First-principles data

r2SCAN+U gives CaCrO3 in Pnma a bulk modulus of 194 GPa. As measured, CaCrO3 (Pnma) has a bulk modulus of 189 GPa (perovskite, 298 K, high-pressure x-ray diffraction). r²SCAN predicts that ScSmSe₃ in #62 (temperature: 300, grain: 50) has a lattice thermal conductivity in its best direction at 300 K by the Boltzmann equation in r2SCAN of 1.64 W/(m K), a mean lattice thermal conductivity with one isotope of each element at 300 K by the Boltzmann equation in r2SCAN of 1.47 W/(m K), a share of the heat-carrying phonons' scattering that is by four-phonon collisions at 300 K by the Boltzmann equation in r2SCAN of 17.5 %, a free path beyond which half of the heat is carried at 300 K by the Boltzmann equation in r2SCAN of 7.9 nm, a lattice thermal conductivity along a at 300 K by the Boltzmann equation in r2SCAN of 1.64 W/(m K) and a lattice thermal conductivity along b at 300 K by the Boltzmann equation in r2SCAN of 1.36 W/(m K). r²SCAN predicts that the Sc₅TeSe₅(010) surface in #12 has a work function of 3.37 eV. HSE gives chalcopyrite MgSiP2 in I-42d a computed least direct gap of 1.96 eV. As measured, it has a band gap of 2.34 eV (chalcopyrite, UV-vis-NIR transmittance). r²SCAN predicts that Fe5B2 in Cmmm has a bulk modulus of 208 GPa. r²SCAN predicts that the TlSe-type thallium indium ditelluride(310) surface has a surface energy of 0.24 J/m². HSEsol gives BaAg4Te3 in Cmcm a formation energy of -0.63 eV per atom. r2SCAN+U+rVV10 gives monoclinic MoGd₂O₆ (remark: the magnetic order is undecided) a magnetic moment of 0.00 μB per atom. r²SCAN gives MnMoV₆ in #166 a magnetic moment of 0.00 μB per atom. AMSET (on r2SCAN's bands) predicts that CsSrBr3 in Pnma has a mobility of electrons in the photodiode of 11.8 cm²/(V s) and a mobility of holes in the photodiode of 0.1 cm²/(V s). GGA-PBEsol predicts that BaGe₇N₁₀ in #7 has a magnetic moment of 0.00 μB per atom. r²SCAN predicts that α-lithium aluminum hydride has a magnetic moment of 0.00 μB per atom. r2SCAN+rVV10 predicts that Cd₅TeSe₄ in #156 has a volume of 29.6 Å³ per atom. r²SCAN predicts that MgBa₂Na₆ in #12 has a volume of 41.8 Å³ per atom. r2SCANh gives TaTiGaO₆ in #102 an electronic permittivity of 5.08, a lowest optical vibration at Γ of -17 cm⁻¹ and a highest vibration at Γ, with the longitudinal shift of 865 cm⁻¹. r2SCAN+rVV10 gives IrGa2 in Fm-3m a volume of 16.8 Å³ per atom. In experiments on IrGa2 (Cmcm), the volume is 15.32 Å³/atom (diffraction). GGA-PBEsol predicts that Cd₅Se₄S in #82 (temperature: 300) has a lattice thermal conductivity along c at 300 K by the Boltzmann equation in PBEsol of 6.87 W/(m K). r²SCAN predicts that the IrMo₅V₆(101) surface in #71 has a work function of 4.10 eV. r2SCAN+U gives Sm2NiPtO6 in P21/c a free path beyond which half of the heat is carried at 300 K by the Boltzmann equation in r2SCAN+U of 51.8 nm, a share of the heat-carrying phonons' scattering that is by four-phonon collisions at 300 K by the Boltzmann equation in r2SCAN+U of 6.2 % and a share of the lattice thermal conductivity in r2SCAN+U at 300 K that is left in grains of 50 nm of 53.2 %. HSE gives 2H-AuAlO2 in P63/mmc a computed band gap of 1.78 eV. r²SCAN predicts that CuNaO in #139 has a lattice thermal conductivity along a at 300 K by the Boltzmann equation in r2SCAN of 5.21 W/(m K), a lattice thermal conductivity along b at 300 K by the Boltzmann equation in r2SCAN of 5.21 W/(m K), a lattice thermal conductivity along c at 300 K by the Boltzmann equation in r2SCAN of 5.08 W/(m K), a free path beyond which half of the heat is carried at 300 K by the Boltzmann equation in r2SCAN of 28.1 nm, a mean lattice thermal conductivity with one isotope of each element at 300 K by the Boltzmann equation in r2SCAN of 5.21 W/(m K) and a share of the heat-carrying phonons' scattering that is by four-phonon collisions at 300 K by the Boltzmann equation in r2SCAN of 10.5 %. r²SCAN gives HgAuMg₄ in #26 a ratio of the second-greatest to the greatest of the three principal plasma energies of 0.92, a share of sunlight that a flat surface absorbs of 21 %, a transmittance of daylight through a film 10 nm thick of 21 %, a plasmonic quality −ε1/ε2 at 633 nm of 1.12, a reflectance at 633 nm of 77 % and a contrast of the reflectance between polarisations at 633 nm of 3 points. r²SCAN gives CaGeN in #164 a density of 3.83 g/cm³, an energy above competing phases of 56 meV/atom, a cohesive energy of 4.34 eV/atom and a states at Fermi level of 0.02 per eV per atom. HSE gives C₂F₆ (hexafluoroethane) in #12 a computed band gap of 10.85 eV.